First-principles data

MACE-MPA-0 (machine-learned potential) predicts that Al5N2As3 (No. 44) (remark: doubtful: it relaxed to a cell whose proportions differ from the given one's by over 8%; without LO-TO splitting) has a highest-frequency Γ mode without LO–TO splitting of 589 cm⁻¹. EAM (force field) gives PdCu4 (I4/m) (remark: without LO-TO splitting) a highest-frequency Γ mode without LO–TO splitting of 231 cm⁻¹. PBEsol gives rock salt zinc monoxide (-1.5% uniaxial deformation along [111]) (remark: without LO-TO splitting) a highest-frequency Γ mode without LO–TO splitting of 243 cm⁻¹. Experimentally, unstrained ZnO (P63mc) has a highest zone-centre phonon of 551.7 cm⁻¹ (single crystal, 10 K, inelastic neutron scattering). rVV10 predicts that TeAsI (No. 186) (remark: without LO-TO splitting) has a highest-frequency Γ mode without LO–TO splitting of 206 cm⁻¹. PBEsol predicts that SrNiTeO6 (No. 149) (remark: without LO-TO splitting) has a highest-frequency Γ mode without LO–TO splitting of 680 cm⁻¹. PBEsol predicts that Mg2CdO3 (No. 164) (remark: without LO-TO splitting) has a highest-frequency Γ mode without LO–TO splitting of 579 cm⁻¹. PET-OMat-S (machine-learned potential) predicts that Ag2Ga2Se3Te (No. 5) (remark: without LO-TO splitting) has a highest-frequency Γ mode without LO–TO splitting of 217 cm⁻¹. PET-OMat-S (machine-learned potential) gives Cr2FeCoAl8 (No. 139) (remark: not the ground state; without LO-TO splitting) a highest-frequency Γ mode without LO–TO splitting of 409 cm⁻¹. r2SCAN gives GaAl3B2P6 (P3m1) (remark: without LO-TO splitting) a highest-frequency Γ mode without LO–TO splitting of 760 cm⁻¹. PET-OMAD-S (machine-learned potential) predicts that ZrPt2Cu (I4/mmm) (remark: without LO-TO splitting) has a highest-frequency Γ mode without LO–TO splitting of 209 cm⁻¹. PBEsol gives NbNi2Si2 (I4/mmm) (remark: without LO-TO splitting) a highest-frequency Γ mode without LO–TO splitting of 554 cm⁻¹. HSE12 predicts that La3AuCu2 (P4/mmm) (remark: without LO-TO splitting) has a highest-frequency Γ mode without LO–TO splitting of 114 cm⁻¹.